Simulation summary

ZnSiSb2 [P3m1, No. 156], +3.6% uniaxial strain parallel to [0001] | GGA-PBE | density of states within about 0.2 eV of the Fermi level: 0.318 states/eV per atom | energy relative to the unstrained cell: 9.128 meV/atom | uniaxial stress, positive in tension: 2.794 GPa
MoAl3 [I4/mmm] | GGA-PBEsol | density of states within about 0.2 eV of the Fermi level: 0.757 states/eV per atom | mean Fermi velocity: 3.126 10⁵ m/s | elastic constant C11: 165.7 GPa | elastic constant C12: 189.2 GPa | elastic constant C13: 84.15 GPa | elastic constant C33: 269.1 GPa
MgZnSi2N4 [Pc, No. 7], -1.2% uniaxial strain parallel to [010] | GGA-PBEsol | calculated smallest direct gap: 4.015 eV
HfNbN2 (hafnium niobium nitride) [P-6m2, No. 187] | GGA-PBEsol | lattice constant a: 3.023 Å | lattice constant c: 5.498 Å | density: 11.43 g/cm³ | mean distance to the nearest neighbour: 2.210 Å
HgCdSTe [R3m, No. 160], (10-10) plane strained biaxially by +1.5%, remaining dimensions unchanged | LDA (remark: doubtful: the gap is so narrow that the bands may be crossed or inverted) | calculated smallest direct gap: 0.056 eV
SnSi5Ge6 [Pm] | GGA-PBE (remark: doubtful: the gap is so narrow that the bands may be inverted) | hole mass (harmonic mean over directions): 0.103 m_e
Li2SrGa2 [I4/mmm] | PET-OMat-S (machine-learned potential) | shear modulus (Hill average): 13.68 GPa | Young's modulus (Hill average): 35.96 GPa | elastic constant C11: 70.55 GPa | elastic constant C12: 0.63 GPa | elastic constant C13: 22.01 GPa | elastic constant C33: 61.35 GPa
Mg3B2S6 [Pnnm, No. 58] | GGA-PBE | volume: 18.6 Å³ per atom
PbNaAgSnSe4 [C2, No. 5], at a pressure of 2 GPa | GGA-PBE (remark: doubtful) | electron effective mass: 0.40 electron masses
Fe7Ni intermetallic [P-6m2, No. 187] | GGA-PBEsol | volume: 9.9 Å³ per atom
ordered GaSe0.75S0.25 [P3m1, No. 156], +2% uniaxial strain parallel to [1-100] | HSE06@PBE | calculated band gap: 1.42 eV
MnVO3 [R-3], at 1.5 GPa | GGA-PBE | lattice constant a: 5.011 Å | lattice constant c: 14.14 Å | density: 4.988 g/cm³ | mean distance to the nearest neighbour: 1.917 Å | shortest distance from Mn to its first shell of neighbours: 2.028 Å | longest distance from Mn to its first shell of neighbours: 2.201 Å
InGaAl4N6 [Cm], -2.25% uniaxial strain along [010] | GGA-PBEsol (remark: doubtful) | hole mass (harmonic mean over directions): 1.223 m_e
Pt [Fm-3m] | LDA | elastic constant C44: 80.65 GPa | Poisson's ratio (Hill average): 0.396 | longitudinal speed of sound in a polycrystal: 4.293 km/s | transverse speed of sound in a polycrystal: 1.779 km/s | elastic Debye temperature: 244.6 K; vs measured: C44 = 76.5 GPa (fcc), Poisson's ratio = 0.39, longitudinal speed of sound = 3.96 km/s (298 K), transverse speed of sound = 1.67 km/s (polycrystal, 293 K), Debye temperature = 240 K (low-temperature value)
SnSe (tin selenide), sheet | HSE03 | ionization energy: 4.24 eV
Sc6SnB2Sb [P4/mmm, No. 123] | GGA-PBEsol | calculated band gap: 0.00 eV
NiCu5 intermetallic [C2/m, No. 12] | vdW-DF | formation energy: 0.01 eV per atom
γ-LiBO2, -1.5% uniaxial strain parallel to [001] | GGA-PBEsol | energy relative to the unstrained cell: 0.737 meV/atom | uniaxial stress, positive in tension: -2.013 GPa
SnPtSe4 (tin platinum selenide) [P-3m1, No. 164] | LDA | density of states within about 0.2 eV of the Fermi level: 0.118 states/eV per atom
TiS [P63/mmc], +1.5% uniaxial strain along [11-20] | vdW-DF-C09 | volume: 14.6 Å³ per atom; vs measured: unstrained TiS (P63/mmc): volume = 15.18 Å³/atom (diffraction)
Sn2GeS3 [P-3m1] | PET-OMAD-S (machine-learned potential) | formation energy: -0.39 eV per atom
IrCuAl3 intermetallic [P3m1, No. 156] | PET-OMat-S (machine-learned potential) | lowest optical phonon at the zone centre (negative if imaginary): 130.1 cm⁻¹
InAl5Sb6 (indium aluminum antimonide) [P31m, No. 157], (10-10) plane strained biaxially by +2.4%, remaining dimensions unchanged | GLLB-SC | hole mass (harmonic mean over directions): 0.182 m_e
Fe3CoPd4Ni4 [Pmm2] | GGA-PBEsol | density of states within about 0.4 eV of the Fermi level: 0.845 states/eV per atom | spin polarisation near the Fermi level: -59.30 % | largest spin moment on one atom: 3.086 μB